Calculations on KNaHOCl in #6 with MACE-MPA-0 (machine-learned potential) yield an E_form of -1.67 eV per atom.
Calculations on Ba₆BiSb₂Br₃ in #12 with SevenNet-0 (machine-learned potential) yield an E_form of -1.55 eV per atom.
With r²SCAN, we obtain for CoNi₃Pt₂ in #156 a DOS within ~0.2 eV of EF of 0.939 states/eV per atom, a spin polarization near EF of -64.54 % and a largest on-site spin moment of 2.046 μB.
With PBEsol, we obtain for Rb₂SCl₆ in #225 (fixed Rb₂SeCl₆ cell) an εs of 8.8.
Calculations on SrIrZn in #74 with PET-OMat-S (machine-learned potential) (remark: without LO-TO splitting) yield a highest Γ-point phonon frequency of 182 cm⁻¹.
Calculations on Cd₃SnTe₄ in #121 with LDA yield a volume of 36.1 Å³ per atom.
Calculations on Mg₄Te₃S in #215 with r²SCAN (remark: doubtful) yield a harmonic mean of the directional hole effective masses of 0.659 mₑ.
Calculations on NaIn₂GaF₆ in #225 with r²SCAN yield a volume of 14.8 Å³ per atom.
Calculations on IrPt in Pm-3m with r²SCAN yield a DOS within ~0.2 eV of EF of 1.449 states/eV per atom and an average band velocity magnitude at EF of 3.670 10⁵ m/s.
Calculations on Th₃P₄ in #166 with HSE06 yield a computed direct gap Eg,dir of 0.161 eV. Experiment gives Th3P4 (I-43d) a band gap of 0.44 eV (experimental value quoted from Schoenes et al.).
Calculations on NaAuS in #63 with r²SCAN yield an E_form of -0.77 eV per atom.
Calculations on LaRhSi in #129 (fixed CaRhSi cell) with PBEsol yield an avg. NN distance rNN of 2.632 Å and a ⟨d⟩ from the La site to its 14 NNs of 3.297 Å.
With mTASK, we obtain for WO₂Cl₂ in #26 (under biaxial strain of -3% in the (100) plane) a computed band-gap energy of 2.41 eV. Measurements on unstrained WO2Cl2 (Cc) find a band gap of 2.8 eV (UV-vis diffuse reflectance).
With LDA, we obtain for Cs₂Rb₂Au₂HCl in #10 (remark: doubtful: it includes the strain energy of another functional's geometry) a ΔH_mix relative to Cs₄Au₂HCl (P2/m) and Rb₄Au₂HCl (P2/m) of 3.446 meV per atom.
Calculations on Al₅C₃N in #186 with PBEsol (remark: without LO-TO splitting) yield a highest Γ-point phonon frequency of 864 cm⁻¹. In experiments on Al5C3N (P63mc), the highest zone-centre phonon is 855 cm⁻¹ (powder, Raman backscattering).
With HSE06+D3(BJ), we obtain for Ga4SSe3Te2 in R3m an E_form of -0.46 eV per atom.